DFT results

| Compound | Symmetry | Case | Method | Remark | Maximum zone-center phonon frequency (no LO-TO splitting) [1/cm] | lab value |
|---|---|---|---|---|---|---|
| L12 FePd3 | - | under 2.5 GPa | HSE06 | without LO-TO splitting | 226 | - |
| RbKAu4P2 | I-4, no. 82 | - | MACE-MPA-0 (machine-learned potential) | without LO-TO splitting | 431 | - |
| NiSi2 | Fm-3m | +2% biaxial strain in the (001) plane | GFN1-xTB (tight binding) | without LO-TO splitting | 244 | - |
| SrAu2Zn | R-3m, no. 166 | lattice fixed to that of SrRh2Zn | vdW-DF-cx | without LO-TO splitting | 212 | - |
| SrH2CaO2BrCl | Cm, no. 8 | lattice fixed to that of SrH2PbO2BrCl | r2SCAN | without LO-TO splitting | 3806 | - |
| CuAl2-type Ta2Ni | I4/mcm | - | r2SCAN | without LO-TO splitting | 343 | - |
| wurtzite CdS | P63mc | -2.25% uniaxial strain along [1-100] | LDA | without LO-TO splitting | 315 | CdS (F-43m): highest zone-centre phonon = 246 cm⁻¹ (film, 4.1 nm, 100 K, in situ resonant Raman) |
| TiVGe4 | F222, no. 22 | - | PET-OMAD-S (machine-learned potential) | without LO-TO splitting | 331 | - |
| HfPdAgAl | F-43m, no. 216 | under 10 GPa | HSE06 | without LO-TO splitting | 254 | - |
| LiSi2As3 | Imm2, no. 44 | lattice fixed to that of LiSi2P3 | SevenNet-l3i5 (machine-learned potential) | without LO-TO splitting | 566 | - |
| Co3ZnAl2 | P4/mmm | - | PBEsol | without LO-TO splitting | 399 | - |
| dicopper tin trisulfide | Imm2, no. 44 | - | PET-OMAD-S (machine-learned potential) | without LO-TO splitting | 337 | - |
| MoPt2-type VPt2 | - | biaxially strained by +1% in the (001) plane | PET-MAD-S 1.6 (machine-learned potential) | without LO-TO splitting | 207 | - |
| In6N2P3As | P3m1, no. 156 | - | PBEsol | without LO-TO splitting | 513 | - |
| In6GaAlP8 | R3m, no. 160 | - | PBEsol | without LO-TO splitting | 437 | - |
| Cu3Ni2 | C2/m, no. 12 | lattice fixed to that of Mo3Ni2 | HSE06 | without LO-TO splitting | 184 | - |